First-principles data

Task: estimate the hybrid DFT (HSE06) result for malayaite (CaSnSiO5).
Answer: calculated direct band gap 5.46 eV, D_calc 4.51 g/cm³ and energy relative to competing phases 3 meV per atom
Experimentally, it has a density of 4.3 g/cm³ (malayaite).

Q: What does hybrid DFT (HSE06) give for cubic nickel tin sulfide NiSnS (P2_13)?
A: The calculated direct band gap is 0.32 eV and the calculated E_g^SOC is 0.10 eV.

Task: estimate the HSE06+D3 result for cubic scandium carbide Sc4C3 (I-43d).
Answer: calculated direct band gap 0.87 eV, D_calc 4.04 g/cm³ and energy relative to competing phases -82 meV per atom

Task: estimate the hybrid DFT (HSE06) result for orthorhombic magnesium zinc selenide MgZn2Se3 (Imm2).
Answer: calculated direct band gap 2.72 eV, calculated E_g^SOC 2.58 eV, D_calc 4.48 g/cm³ and energy relative to competing phases 11 meV per atom

Task: estimate the r2SCANh result for orthorhombic InSbSe (Pbam).
Answer: calculated direct band gap 1.55 eV, D_calc 5.50 g/cm³ and energy relative to competing phases -19 meV per atom

Task: estimate the hybrid DFT (HSE06) result for tetragonal Cd2SiS4 (I-4).
Answer: calculated direct band gap 3.42 eV

Q: What does DFT (r2SCAN) give for PtSe (P42/mmc)?
A: The calculated direct band gap is 0.35 eV.

Q: What does hybrid DFT (HSE06) give for Zn3Te2Se (Cc)?
A: The calculated direct band gap is 2.08 eV, the calculated E_g^SOC is 1.84 eV, the D_calc is 5.44 g/cm³ and the energy relative to competing phases is 14 meV per atom.

Task: estimate the hybrid DFT (HSE06) result for monoclinic calcium tellurite (P2_1).
Answer: calculated direct band gap 4.13 eV

Task: estimate the hybrid DFT (HSE06) result for monoclinic lithium cadmium indium selenide LiCdInSe3 (P2_1).
Answer: calculated direct band gap 2.28 eV

Task: estimate the hybrid DFT (HSE06) result for orthorhombic gadolinium aluminum oxide Gd3AlO6 (Cmc2_1).
Answer: calculated direct band gap 5.93 eV

Task: estimate the hybrid DFT (HSE06) result for aluminum arsenide.
Answer: calculated direct band gap 2.85 eV, calculated E_g^SOC 1.99 eV, D_calc 3.69 g/cm³ and energy relative to competing phases -615 meV per atom
Measurements on it find a smallest direct gap of 2.95 eV (zincblende, 300 K), a band gap of 2.15 eV (zincblende, 300 K, indirect) and a density of 3.76 g/cm³ (cubic, 300 K).

Task: estimate the hybrid DFT (HSE06) result for Ba2Zr3S8 (C2/m).
Answer: calculated direct band gap 2.55 eV and calculated E_g^SOC 2.39 eV

Task: estimate the hybrid DFT (HSE06) result for cubic bismuth stannate.
Answer: calculated direct band gap 4.22 eV, calculated E_g^SOC 3.37 eV, D_calc 8.56 g/cm³ and energy relative to competing phases 30 meV per atom
As measured, Bi2Sn2O7 (phase not stated) has an optical gap of 2.75 eV (Tauc plot, hydrothermal powder, UV-vis diffuse reflectance).

Q: What does hybrid DFT (HSE06) give for monoclinic HZO (P2_1)?
A: The calculated direct band gap is 5.86 eV.

Task: estimate the hybrid DFT (HSE06) result for cubic indium niobium fluoride InNbF6 (Fm-3m).
Answer: calculated direct band gap 4.41 eV, D_calc 2.52 g/cm³ and energy relative to competing phases -69 meV per atom

Q: What does hybrid DFT (HSE06) give for tetragonal CaAs2S2F4 (I4/mmm)?
A: The calculated direct band gap is 1.85 eV.

Q: What does hybrid DFT (HSE06) give for tetragonal silver mercury aluminum selenide AgHg2AlSe4 (I-42m)?
A: The calculated direct band gap is 0.99 eV.

Q: What does hybrid DFT (HSE06) give for GeSiS4 (P21/c)?
A: The calculated direct band gap is 3.69 eV and the calculated E_g^SOC is 3.69 eV.

Q: What does r2SCANh give for triclinic Bi23GaGe2O40 (P1)?
A: The calculated direct band gap is 3.69 eV, the calculated E_g^SOC is 3.38 eV, the D_calc is 8.89 g/cm³ and the energy relative to competing phases is 15 meV per atom.

Task: estimate the hybrid DFT (HSE06) result for monoclinic copper cadmium gallium sulfide CuCdGaS3 (Cm).
Answer: calculated direct band gap 1.42 eV and calculated E_g^SOC 1.41 eV

Q: What does r2SCANh give for stannite Cu2CdSnS4 (I-42m)?
A: The calculated direct band gap is 0.98 eV, the D_calc is 4.77 g/cm³ and the energy relative to competing phases is -13 meV per atom.
In the lab, it shows a band gap of 1.4 eV (tetragonal) and a density of 4.75 g/cm³ (tetragonal).

Task: estimate the hybrid DFT (HSE06) result for Ca2CrNbO6 (P21/c).
Answer: calculated direct band gap 3.77 eV and calculated E_g^SOC 3.63 eV

Task: estimate the hybrid DFT (HSE06) result for orthorhombic perovskite strontium plumbate.
Answer: calculated direct band gap 1.38 eV
Experiment gives it a band gap of 1.76 eV (optical).

Task: estimate the hybrid DFT (HSE06) result for monoclinic gallium aluminum phosphide GaAl2P3 (Cc).
Answer: calculated direct band gap 2.63 eV and calculated E_g^SOC 2.26 eV

Task: estimate the hybrid DFT (HSE06) result for orthorhombic cesium yttrium cadmium telluride CsYCdTe3 (Cmcm).
Answer: calculated direct band gap 2.33 eV and calculated E_g^SOC 2.04 eV

Q: What does hybrid DFT (HSE06) give for monoclinic lanthanum gallium selenide LaGaSe2 (Pm)?
A: The calculated direct band gap is 1.72 eV.

Q: What does r2SCANh give for rhombohedral thallium bismuth selenide (R-3m)?
A: The calculated direct band gap is 0.83 eV, the D_calc is 7.86 g/cm³ and the energy relative to competing phases is -48 meV per atom.

Task: estimate the r2SCANh result for orthorhombic calcium titanium nitride CaTi4N6 (Cmcm).
Answer: calculated direct band gap 1.48 eV, D_calc 4.52 g/cm³ and energy relative to competing phases -9 meV per atom

Q: What does hybrid DFT (HSE06) give for monoclinic In3GaSnSb2Te (Cm)?
A: The calculated direct band gap is 0.42 eV.

Task: estimate the r2SCANh result for triclinic AgAsSe2 (P-1) (no spin).
Answer: calculated direct band gap 0.85 eV and D_calc 6.24 g/cm³
When AgAsSe2 (rocksalt (B1), Fm-3m) is measured, the band gap is 0.9 eV.

Task: estimate the hybrid DFT (HSE06) result for tetragonal barium titanium nitride BaTiN2 (P4/nmm).
Answer: calculated direct band gap 1.99 eV and calculated E_g^SOC 1.74 eV